1. potassium hexafluorobismuthate in Ia-3, neutral vacant Bi site, 32-atom cell, from the pure elements: PBE+D3(BJ) (remark: doubtful: it includes the strain energy of another functional's geometry) formation energy 14.40 eV
2. AlInMn in Fmmm, substitutional Ge impurity at the Al site, 25% Ge: DFT (PBEsol) unit-cell edge length a 5.440 Å, b-axis lattice constant 8.399 Å, c-axis length 9.213 Å, doped-site bond distance d_avg, averaged over the 10 nearest neighbours 2.792 Å, change in average atomic volume -1.112 %
3. manganese disulfide in Pa-3: DFT (LDA) density of states within about 0.4 eV of the Fermi energy 0.770 states/eV per atom, spin polarization near the Fermi level -94.65 %, largest atomic spin magnetic moment 1.150 Bohr magnetons; vs experiment: MnS2 (pyrite, Pa-3): ordered moment 5 μB (for Mn)
4. Au2As3 in C2/m: hybrid DFT (HSE06) computed VBM–CBM gap 0.34 eV
5. AuHf2 in I4/mmm, under -0.75% of biaxial strain in the (001) plane: AM05 density of states within about 0.4 eV of the Fermi energy 0.478 states/eV per atom
6. Cs2TaCl6 in Fm-3m, (111) surface, 6.1 Å film: DFT (PBE) mean nearest-neighbour (NN) spacing 2.693 Å, distance between the top and bottom atomic planes of the slab 2.794 Å, shortest interatomic contact 2.428 Å
7. antimony, (10-11) film, about 11 Å thick, with In for the outermost Sb: DFT (PBEsol) (remark: doubtful: a label or description may not fit the structure that was computed) density of states within about 0.2 eV of the Fermi energy 0.322 states/eV per atom
8. wurtzite boron nitride, substitutional S impurity at the N site, 1 in 36: PBE+D3(BJ) (remark: doubtful: it includes the strain energy of another functional's geometry) substitutional energy 8.71 eV
9. Ag3Sb in Pmm2: PBE+SOC (remark: doubtful: it includes the strain energy of another functional's geometry) formation enthalpy 0.13 eV atom⁻¹; vs experiment: formation enthalpy -0.5199 kJ/mol (powder, EMF)
10. ordered Sn0.25Si0.75O2 in Pmmm: rigid-ion Morse (force field) volume per atom 9.2 Å³ per atom
11. CdHg4Se4Te in Imm2: Stillinger-Weber (force field) volume per atom 29.2 Å³ per atom
12. Zn2CaP2 in P-3m1, (11-20) surface, 4.0 Å film: DFT (r2SCAN) computed direct gap Eg,dir 2.073 eV
13. vanadium disilicide in Fddd, (001) surface, 6.2 Å film: PET-OMAD-S (machine-learned potential) surface energy γ 2.22 J m⁻²
14. VNb2Si6 in C222, neutral vanadium-on-Si antisite (next to 2 Nb, 5 Si and 3 V), 36-atom cell: DFT (PBEsol) average outward relaxation of the first-neighbor shell around the defect -0.009 Å, maximum host-atom displacement 0.082 Å
15. PbSi4C5 in I-4, neutral vacant Si site, 30-atom cell: DFT (r2SCAN) (remark: doubtful: the moment doesn't fit the electron count, so bands are partly filled on this k-mesh) total spin moment ms of the cell 2.742 Bohr magnetons, largest atomic spin magnetic moment 0.365 Bohr magnetons
16. Sn8Te3SSe4, sheet: DFT (LDA) computed VBM–CBM gap 0.46 eV
17. Cd3Zn2S4Te in I-4m2, neutral vacant Zn site, 30-atom cell: DFT (PBE) largest atomic spin magnetic moment 0.000 Bohr magnetons
18. WC-type CrC in P-6m2, (11-20) surface, 8.0 Å film: PW91 (remark: doubtful) density of states within about 0.2 eV of the Fermi energy 0.659 states/eV per atom
19. ordered Hf0.5Ti0.5O2 in Cm, substitutional N impurity at the O site (next to 1 Hf and 2 Ti), 4.17% N: DFT (PBE) unit-cell edge length a 12.93 Å, b-axis lattice constant 3.905 Å, c-axis length 6.830 Å, doped-site bond distance d_avg, averaged over the 3 nearest neighbours 2.120 Å, change in average atomic volume 0.724 %
20. TaSeTe in P-6m2, substitutional Bi impurity at the Ta site (next to 6 Te), 1 in 8: rev-vdW-DF2 unit-cell edge length a 3.556 Å, c-axis length 13.66 Å, doped-site bond distance d_avg, averaged over the 6 nearest neighbours 3.069 Å, change in average atomic volume 2.127 %
21. MoNbCN in P3m1, neutral N-on-C antisite, 36-atom cell, from the pure elements: PET-MAD-S 1.6 (machine-learned potential) formation energy -0.77 eV
22. rock-salt titanium nitride in Fm-3m, substitutional Se impurity at the N site, 1 in 16: DFT (PBE) density of states within about 0.4 eV of the Fermi energy 0.422 states/eV per atom
23. Fe3Mn2 in C2/m: DFT (PBEsol) unit-cell edge length a 8.737 Å, b-axis lattice constant 2.774 Å, c-axis length 6.204 Å, ρ_calc 8.600 g/cm3, mean nearest-neighbour (NN) spacing 2.390 Å, angle between the a and c axes of the conventional cell 134.6 °
24. silica in Pna2_1, (100) surface, 5.1 Å film: PBE+D3(BJ) (remark: doubtful: it includes the strain energy of another functional's geometry) surface energy γ 0.81 J m⁻²; vs experiment: SiO2 (amorphous): mean surface energy 0.26 J/m² (296 K, total surface energy (enthalpy), heat of solution)